First-principles data

Q: What does DFT (PBE) give for Ga3AlO6 (Cm) (at 4 GPa)?
A: The theoretical band gap is 2.67 eV.
Measurements on Al0.5Ga1.5O3 (alloy, monoclinic beta, C2/m) find a band gap of 5.15 eV (film, XPS energy loss onset).

Task: estimate the HSEsol result for Pb8Se7Te (C2/m).
Answer: theoretical band gap 0.69 eV

Q: What does GLLB-SC give for a sheet of indium monofluoride?
A: The theoretical band gap is 3.24 eV.

Task: estimate the HSE06 hybrid DFT result for tetragonal tin dioxide (P42/nmc).
Answer: theoretical band gap 2.38 eV
In experiments on SnO2 (P42/mnm), the band gap is 3.6 eV (bulk).

Q: What does HSE06@PBE give for aluminum nitride (-1% axial strain in the [11-20] direction)?
A: The theoretical band gap is 5.47 eV.
Experimentally, unstrained AlN (P63mc) has a band gap of 6.02 eV.

Task: estimate the HSE06 hybrid DFT result for Ge2SbInTe5 (P3m1).
Answer: theoretical band gap 0.38 eV

Q: What does r2SCAN meta-GGA give for YSiGeNbSe8 (I-4m2)?
A: The theoretical band gap is 0.18 eV.

Q: What does HSE06@PBE give for monoclinic ordered Hf0.5Zr0.5O2 (Pc)?
A: The theoretical band gap is 5.72 eV.

Q: What does HSE06@PBE give for trigonal InGaAlN3 (P3m1) (+1.5% (11-20) biaxial strain, out-of-plane dimension fixed)?
A: The theoretical band gap is 2.11 eV.

Task: estimate the SCAN result for monoclinic HfV3O8 (Pm) (remark: doubtful: so small a gap may close between the k-points).
Answer: theoretical band gap 0.08 eV

Task: estimate the AM05 result for monoclinic CaBAs (C2/m) (-3.6% isotropic strain within the (001) plane).
Answer: theoretical band gap 0.00 eV

Task: estimate the GLLB-SC result for CdZnSe2 (P3m1) (on the lattice of CdZnS2).
Answer: theoretical band gap 1.89 eV
Measurements on unstrained CdZnSe2 (alloy, F-43m) find a band gap of 2.1 eV (experimental value quoted from Adachi's 2009 compilation).

Task: estimate the rev-vdW-DF2 result for orthorhombic SnGeSeTe (Pmn21).
Answer: theoretical band gap 0.20 eV

Q: What does HSE06@PBE give for fluorite cadmium fluoride (1.5 GPa)?
A: The theoretical band gap is 5.13 eV.
Measurements on CdF2 (Fm-3m) at ambient pressure find a band gap of 8.0 eV (approximate).

Q: What does PBE+D3(BJ) give for AgCuAu2Sn2 (Immm) (+1.5% uniaxial strain along [001], other dimensions held)?
A: The theoretical band gap is 0.00 eV.

Task: estimate the HSE06 hybrid DFT result for trigonal ordered ZnSe0.5S0.5 (P3m1) (+2% axial strain in the [11-20] direction).
Answer: theoretical band gap 2.64 eV